Pb$_{3}$MgZnTe$_{5}$ (R3m)
functional: r2SCAN
V/N: 31 Å³/atom

BaRh$_{2}$Cu$_{3}$ (P6/mmm)
functional: SevenNet-0 (machine-learned potential)
bulk modulus K: 97 GPa

CsMg$_{4}$Bi$_{3}$ (P4/mmm)
functional: PBEsol
ΔE$_{f}$: -0.4 eV/atom

ScAsSe (I4/mmm)
functional: SOGGA11
computed band gap E$_{g}$: 0.0 eV

CuPt-ordered Ga2AsSb (R3m), +3% biaxial strain in the (0001) plane, other dimensions held
functional: HISS+SOC
computed band gap E$_{g}$: 0.0 eV
experimental value: unstrained GaAs0.5Sb0.5 (alloy, F-43m): band gap 0.81 eV

Li$_{2}$ScO$_{6}$I (R$\bar{3}$), at 8 gigapascals
functional: revTPSS
computed lowest direct band-gap energy E$_{dir}$: 3.442 eV

YRu$_{2}$GeP (I4mm)
functional: vdW-DF3-opt2
D(E) averaged from about 0.2 eV below to about 0.2 eV above E$_{F}$: 0.348 states/eV per atom

CoNi2Ga (P4/mmm), -1% uniaxial strain along [001]
functional: rVV10
magnetic moment per atom: 0.5 μB per atom

CaRhGe$_{3}$ (I4mm)
functional: BEEF-vdW
ΔE$_{f}$: -0.5 eV/atom

alpha-carbon monoxide (P2$_{1}$3), at 1.5 gigapascals
functional: HSE06+D3
remark: doubtful: two programs disagree under rVV10
volume change: -19.44 %

Mg2ZnCd3O6 (P1)
functional: PBEsol
remark: doubtful
relative permittivity ε$_{r}$ (electronic contribution, averaged over directions): 5.250
directionally averaged long-wavelength refractive index: 2.291

NiAu$_{2}$CuSn$_{2}$ (Immm), +2.25% uniaxial strain parallel to [001]
functional: PET-OMat-S (machine-learned potential)
remark: without LO-TO splitting
top zone-centre optical mode: 176 cm-1

Ca2Cu2AsSb (P-6m2)
functional: LDA
ΔE$_{f}$: -0.8 eV/atom

Ag$_{2}$CaSnCl$_{6}$ (R3)
functional: PBEsol
computed lowest direct band-gap energy E$_{dir}$: 2.834 eV

1T-tantalum disulphide (P$\bar{3}$m1), ε$_{biax}$ = +2.4% in the (0001) plane
functional: LDA
V/N: 19 Å³/atom
experimental value: unstrained TaS2 (Fmm2): volume 35.06 Å³/atom (diffraction)

chalcopyrite silver gallium disulfide
functional: rVV10
remark: doubtful: it includes the strain energy of another functional's geometry
ΔE$_{f}$: -0.6 eV/atom
experimental value: formation enthalpy -302.8 kJ/mol, or -0.7846 eV/atom (298 K, EMF)

Sn3HfO8 (P-4m2), at 2.5 GPa
functional: r2SCAN
V/N: 14 Å³/atom

thortveitite (Sc2Si2O7) (C2/m)
functional: r2SCAN
V/N: 12 Å³/atom
experimental value: volume 11.47 Å³/atom (diffraction)

Cu$_{2}$HgSiSeTe$_{3}$ (Cm)
functional: HSE06
computed band gap E$_{g}$: 0.8 eV

BaSrPdAg (Amm2), -2% biaxial strain in the (001) plane
functional: r2SCAN
longest Sr bond length in the first coordination shell: 3.625 Å
(001) out-of-plane strain: 2.097 %

Pb$_{4}$S$_{3}$Te (C2/m)
functional: vdW-DF3-opt2
computed band gap E$_{g}$: 0.5 eV

Zr3Hf2AlC2 (P3m1), on the lattice of Zr3Ta2AlC2
functional: HSE06
D(E) averaged from about 0.2 eV below to about 0.2 eV above E$_{F}$: 0.294 states/eV per atom

GdHBr$_{2}$ (P6$_{3}$/mmc)
functional: rVV10
C$_{33}$: 35.33 GPa
C$_{44}$: 8.22 GPa
maximum local spin moment: 6.779 Bohr magnetons
Poisson's ratio from the Hill-averaged bulk and shear moduli: 0.255

diyttrium triselenide (R$\bar{3}$m)
functional: PET-OMat-S+D3(BJ) (machine-learned potential)
ΔE$_{f}$: -1.9 eV/atom